Calculated properties

crystal & symmetry & system & method & remark & calculated bandgap [eV] & expt. \\
\hline
Ba1 Fe1 La1 O6 Ru1 & P4̄2c, no. 112 & - & PBEsol & - & 0.00 & - \\
C₂₀H₁₆Cl₄Cu₄P₄ & P1̄, no. 2 & - & HSE06+D3(BJ) & - & 2.58 & - \\
N5 Ta2 W3 & Amm2, no. 38 & under 2.5 GPa pressure & r2SCAN & - & 0.00 & - \\
Ag1 Al2 Au1 S4 & P222₁, no. 17 & - & PBEsol & - & 1.21 & - \\
Co6 Ni1 Ru1 & P4/mmm, no. 123 & - & PBEsol & - & 0.00 & - \\
FeGaI6 & Cm & at 1 GPa & PBEsol0 & - & 2.51 & - \\
LaYFe2CSi2 & Cm & - & HSE06 & - & 0.00 & - \\
I5 Nb1 & P1̄, no. 2 & under 2 GPa pressure & HSE06+D3(BJ) & - & 1.07 & I5 Nb1 (phase not stated) at ambient pressure: band gap 1.0 eV \\
B2 Ti2 W1 & P4/mbm, no. 127 & - & HSE12s & - & 0.00 & - \\
F3 Hg1 Na1 & R3c, no. 161 & - & LDA & doubtful: it relaxed to a cell whose proportions differ from the given one's by over 8% & 1.81 & - \\
ordered Si₀.₅Ge₀.₄Sn₀.₁ & Imm2, no. 44 & under 6 GPa pressure & HSE06 & - & 0.55 & - \\
Pd2NiGa & P4/mmm & - & WC & - & 0.00 & - \\
Na2 P1 Te4 Tl1 & I4̄2m, no. 121 & - & MS2 & - & 0.90 & - \\
GeSb2S2Te2 & Pmm2 & - & HSE06 & - & 0.00 & - \\
Li3 O4 V1 & P2/c, no. 13 & - & mBJ & - & 3.04 & Li3 O4 V1 (Pmn21): optical gap 3.87 eV (single crystal, UV-visible transmission edge) \\
Cr1 Ga3 & I4/mmm, no. 139 & constrained to the CrAl₃ lattice & HISS & - & 0.00 & - \\
Cu4 Mg1 Y1 & F4̄3m, no. 216 & - & r2SCAN & - & 0.00 & - \\
Cu2ZnO4 & Fd-3m & - & HSE12s & - & 1.87 & - \\
Mg2 Pb2 S7 Zn3 & Cm, no. 8 & - & HSE06 & - & 1.99 & - \\
As2 Ba1 Cu4 & R3̄m, no. 166 & (0001) in-plane biaxial strain of +1.6% & HSE06 & - & 0.00 & - \\
Y2PdMn3Sn4 & P-4m2 & - & HSE06 & - & 0.00 & - \\
Ca2TeSe2 & I4/mmm & - & PBE0 & - & 1.59 & - \\
Hg2 Po1 Te1 & P4/mmm, no. 123 & +1% [110] uniaxial strain & LDA & - & 0.00 & - \\
Cr1 Ru4 V5 & P4/mmm, no. 123 & - & rev-vdW-DF2 & - & 0.00 & - \\
Cs1 Sc1 Te2 & P6₃/mmc, no. 194 & constrained to the RbScTe₂ lattice & GW (G₀W₀@HSE06) & - & 2.01 & - \\
hexagonal ZnTe & P6₃mc, no. 186 & +2% [112̄0] uniaxial strain, lateral dimensions fixed & GLLB-SC & - & 1.76 & ZnTe (P63mc): band gap 2.3 eV (nanostructure, micro-photoluminescence of single nanowires at room temperature) \\
Ti2Ag3 & I4/mmm & - & PBEsol & - & 0.00 & - \\
Pb6SSe4Te & P3m1 & - & HSE06 & - & 0.85 & - \\
C₄H₁₀N₁₂O₈ & C2/c, no. 15 & under 1.5 GPa pressure & LDA & - & 2.95 & - \\
ZrMo2CrN4 & P3m1 & - & PBEsol & - & 0.00 & - \\
Hf3 N1 V1 & C2/m, no. 12 & - & vdW-DF2 & - & 0.00 & - \\
Ca6 O7 S1 Ta1 & F4̄3m, no. 216 & - & HSE06 & - & 0.00 & - \\